{"formula": "Al2NP", "sg": "P3m1", "case": "(11-20) surface, 10.5 Å film", "xc": "r2SCAN meta-GGA", "ionization potential [eV]": 5.24}
{"formula": "B-type scandia", "case": "(100) slab, 17.2 Å thick", "xc": "GGA-PBE", "ionization potential [eV]": 5.81}
{"formula": "zinc-blende cadmium telluride", "case": "(110) slab, 18.4 Å thick", "xc": "HSE06@PBE", "ionization potential [eV]": 5.62, "measured": "ionisation energy = 5.78 eV ((110) face, photothreshold)"}
{"formula": "WS2 (tungsten disulphide)", "case": "freestanding sheet", "xc": "optB88-vdW", "ionization potential [eV]": 5.89}
{"formula": "InAlO3", "sg": "R3m", "case": "(11-20) slab, 9.7 Å thick", "xc": "WC", "ionization potential [eV]": 5.73}
{"formula": "Al5GaSe6", "case": "freestanding sheet", "xc": "GGA-PBEsol", "remark": "doubtful", "ionization potential [eV]": 5.80}
{"formula": "MgCdS2", "sg": "P3m1", "case": "(11-20) surface, 6.1 Å film", "xc": "r2SCAN meta-GGA", "ionization potential [eV]": 6.43}
{"formula": "γ-gallium(II) selenide", "case": "freestanding sheet, 1 ML", "xc": "r2SCAN+D3(BJ)", "ionization potential [eV]": 6.08, "measured": "GaSe (P-6m2): ionisation energy = 5.4 eV (ultraviolet photoemission in ultrahigh vacuum)"}
{"formula": "WTe2 (tungsten telluride)", "case": "Mo_W center in a sheet, 1 out of 12", "xc": "DFT-LDA", "ionization potential [eV]": 4.99}
{"formula": "cristobalite silicon dioxide", "sg": "P41212", "case": "(001) slab, 8.6 Å thick", "xc": "HSE06@PBE", "ionization potential [eV]": 9.32, "measured": "SiO2 (amorphous): ionisation energy = 9.4 eV"}
{"formula": "LaCuO2", "case": "slab model of the (11-20) surface, roughly 8 Å in thickness, outermost La sites occupied by Y", "xc": "GGA-PBE", "ionization potential [eV]": 4.36}
{"formula": "tetragonal zinc difluoride", "case": "(110) slab, 10.2 Å thick", "xc": "PBE0@PBE", "ionization potential [eV]": 10.51}